DFT results

BaNiCl6 [R-3m] was studied in BEEF-vdW, where its median of the optical transition energies equals 1.365 eV.

Within HISS, CH$_{7}$P$_{7}$O$_{4}$ [No. 7] (+2% biaxial strain in the (100) plane, other dimensions held) is found to have a CBM effective mass of 2.44 m₀.

Nb3In [Pm-3n] (-1% biaxial strain in the (001) plane) was studied in DFT-r2SCAN, where its DOS within ~0.2 eV of E$_{F}$ equals 1.435 states/eV per atom, its E$_{strained}$ − E$_{unstrained}$ equals 2.995 meV per atom and its average in-plane stress (tensile positive) equals -2.466 GPa.

Within DFT-PBEsol, ordered Cd$_{0.5}$Zn$_{0.5}$Se [No. 156] is found to have a length of lattice vector a of 4.128 Å, a unit-cell parameter c of 6.838 Å, a ρ of 5.523 g/cc, an average distance from each atom to its closest neighbor of 2.493 Å, a shortest center-to-vertex distance in the Zn coordination polyhedron of 2.440 Å and a longest Zn bond length in the first coordination shell of 2.495 Å.

ordered Cs$_{0.5}$K$_{0.25}$Rb$_{0.25}$Mg$_{0.5}$Cd$_{0.5}$Sb [No. 42] (+2.4% uniaxial strain along [100], other dimensions held) was studied in M11, where its computed minimum direct band gap equals 4.810 eV.

Within DFT-PBEsol, Cu$_{3}$Ni$_{2}$AgIn$_{2}$ [No. 160] is found to have a DOS within ~0.2 eV of E$_{F}$ of 0.426 states/eV per atom.

Within PET-OMat-S (machine-learned potential), ErNiSb [No. 216] (on the lattice of ErNiBi) is found to have a VRH shear modulus G of 52.09 GPa, a Young's modulus (Voigt–Reuss–Hill average) of 125.3 GPa, a C11 of 153.4 GPa, a C12 of 28.65 GPa, a C44 of 46.16 GPa and a Poisson's ratio (Voigt–Reuss–Hill average) of 0.203.

Within DFT-r2SCAN, LaSc3O6 [Imm2] (-0.5% biaxial strain in the (010) plane) is found to have a direction-averaged hole mass m$_{h}$ (harmonic mean) of 1.118 m₀, an E$_{strained}$ − E$_{unstrained}$ of 0.765 meV per atom and an average in-plane stress (tensile positive) of -1.703 GPa.

Within PET-OMAD-S (machine-learned potential), ordered In$_{0.6}$Al$_{0.2}$Ga$_{0.2}$P$_{0.4}$As$_{0.6}$ [No. 6] (-0.8% uniaxial strain along [001]) is found to have an E$_{strained}$ − E$_{unstrained}$ of 0.494 meV per atom and a uniaxial stress (+ tensile, − compressive) of -0.798 GPa.

Within DFT-PBEsol, Li$_{3}$NbS$_{3}$Se [No. 160] is found to have a bulk modulus K of 11 GPa.

Within r2SCAN+rVV10, TiSn$_{2}$Pt$_{2}$Se$_{10}$ [No. 156] (+2.4% uniaxial strain along [1-100]) is found to have a mean lateral strain ε$_{lat}$ of -0.895 %.

Within HSEsol, TiAl$_{2}$ [No. 63] (on the lattice of TiSi2) is found to have a DOS within ~0.2 eV of E$_{F}$ of 0.395 states/eV per atom.

Within rVV10, CuC$_{2}$N$_{3}$ (copper(I) dicyanamide) [No. 63] (remark: without LO-TO splitting) is found to have an ω$_{max}$(Γ) of 2323 cm-1. Measurements on it find a highest zone-centre phonon of 2294 cm⁻¹ (powder, Raman and infrared spectroscopy).

Within DFT-HSE06, ordered Sn$_{0.4}$Si$_{0.2}$Ge$_{0.4}$ [No. 160] (remark: doubtful) is found to have a computed minimum direct band gap of 0.385 eV.

ordered Sr$_{0.25}$Ca$_{0.75}$Au [No. 156] was studied in r2SCAN+rVV10, where its V/N equals 29.9 Å^3/atom.

Within DFT-r2SCAN, cementite-type nickel carbide is found to have a V/N of 9.1 Å^3/atom.